Calculated properties

Ni4AgCuSn2 (space group R-3m), under +1.6% of biaxial strain in the (0001) plane ({111} on the underlying cubic axes) / PBEsol / near-Fermi-level density of states (DOS, window half-width ≈ 0.4 eV) 0.601 states/eV per atom
CsRbSnI2Br4 (space group I-4m2) / PBEsol (remark: doubtful) / directionally averaged hole effective mass (harmonic mean) 0.878 mₑ
Ga2Se3 (gallium selenide) (space group R-3c) / PBEsol / total DOS at the Fermi energy 0.016 states/eV per atom
ordered GaSe0.5S0.5 (space group P-6m2), S(Se)^{×}, 32-atom cell / HSE06@PBE / theoretical maximum gap around the Fermi energy 1.793 eV / theoretical energy of the lowest unoccupied state relative to the highest occupied state 1.793 eV
orthorhombic MgSiN2(010) surface, 9.7 Å film / HSE06@PBE / theoretical minimum direct band gap 4.479 eV [experiment: MgSiN2 (Pna21): smallest direct gap 6.35 eV (film, optical transmittance)]
rocksalt MgO(110) surface, 16.5 Å film / PBE+D3(BJ) (remark: doubtful: it includes the strain energy of another functional's geometry) / surface energy 2.67 J/m² [experiment: MgO (Fm-3m): mean surface energy 1 J/m² (298 K, in vacuum)]
InGaZnO4 (indium gallium zinc oxide) (space group R3m), (11-20) face, 5.0 Å film / PBEsol / ionization potential 5.86 eV
Ga3Al2Sb5 (space group Imm2), (100) surface, 8.7 Å film / r2SCAN / EA 4.04 eV
Ag2Cu2Al intermetallic (space group R3m), (11-20) face, 5.6 Å film / PBEsol (remark: doubtful) / near-Fermi-level density of states (DOS, window half-width ≈ 0.2 eV) 0.379 states/eV per atom
ordered Si2.5Ge0.5N4 (space group Pm), F(i)^{×}, 28-atom cell, from the pure elements / SevenNet-0 (machine-learned potential) / E_f -0.64 eV
B1 ZnO(001) surface, 12.8 Å film / PBE / ionization potential 5.11 eV [experiment: ZnO (P63mc): ionisation energy 7.82 eV (photothreshold)]
4H-Ge(0001) surface, 6.6 Å film, hydrogen-capped / PBE / EA 3.70 eV
HfO2 (hafnium oxide) (space group P4_2/nmc), (100) face, 7.2 Å film / revPBE / EA 1.91 eV [experiment: HfO2 (phase not stated): electron affinity 2.5 eV]
RbLaO2 (rubidium lanthanum oxide) (space group R-3m) / PBE / volume 20.2 Å³/atom [experiment: volume 19.82 Å³/atom (diffraction)]
Ti3O2 (titanium oxide) (space group R-3c) / PBEsol / volume 10.9 Å³/atom
WMoGe2Si2 (space group C2/m), (100) surface, 8.0 Å film / optB86b-vdW / WF 4.61 eV
2H-WSSe (space group P63mc), sheet, 1 layer / LDA / theoretical band gap Eg 1.77 eV [experiment: WSSe (P3m1): optical gap 1.84 eV (film, 1 layer, photoluminescence band centre)]
CoPtGeSi(010) surface (space group Pmc2_1), 6.0 Å film / r2SCAN / WF 4.60 eV
L12 MnZn3 (space group Pm-3m) / optB86b-vdW (remark: not the ground state) / net spin moment 0.63 μB per atom
SnCuO2 (space group P4mm), sheet, 4 layers / LDA / total DOS at the Fermi energy 0.371 states/eV per atom
KO3Cl, (010) film, about 8 Å thick / HSE06@PBE / ionization potential 7.75 eV
NdY intermetallic (space group R-3m) / PBE (remark: not the ground state) / net spin moment 1.96 μB per atom
CoPtNi intermetallic (space group I4mm), (110) face, 7.4 Å film / r2SCAN (remark: doubtful: it includes the strain energy of another functional's geometry) / surface energy 2.25 J/m²
Pb2F2ClBr (space group P4mm), V(F)^{×}, 24-atom cell / PBE / theoretical maximum gap around the Fermi energy 2.104 eV / theoretical energy of the lowest unoccupied state relative to the highest occupied state 0.149 eV
ZrSiO4 (space group Imm2), Sb(Zr), under -1.5% of biaxial strain in the (110) plane (on the ordered crystal's own axes), 25% Sb / LDA / theoretical maximum gap around the Fermi energy 2.842 eV / theoretical energy of the lowest unoccupied state relative to the highest occupied state 0.533 eV [experiment: undoped ZrSiO4 (amorphous): band gap 6.0 eV]
CoPd intermetallic (space group P6_3/mmc), (10-10) face, 9.2 Å film / PBEsol / net spin moment 1.11 μB per atom
MoGeSi(110) surface (space group I4mm), 11.6 Å film / LDA / WF 4.49 eV
rocksalt YP (space group Fm-3m), Zr(Y), 6.25% Zr / r2SCAN / a-axis length 5.652 angstrom / average nearest-neighbor distance at the 6-coordinate dopant site 2.737 angstrom / relative variation of the volume per atom -1.567 %
ZnCd3Te4 (space group P-43m), neutral H interstitial, 32-atom cell / LDA / maximum change in position of a host atom 0.560 angstrom
BiSb3Te6 (space group Cm), V(Te)^{×} (site 2 of 6), 30-atom cell, from the pure elements / revPBE (remark: doubtful: it includes the strain energy of another functional's geometry) / E_f 1.14 eV
ordered Sr0.5Ca0.5F2 (space group P4/mmm) / PBEsol / volume 14.6 Å³/atom
rock-salt HfC (space group Fm-3m), (110) surface, 8.1 Å film / PBE / WF 3.62 eV [experiment: HfC (Fm-3m): work function 4.63 eV]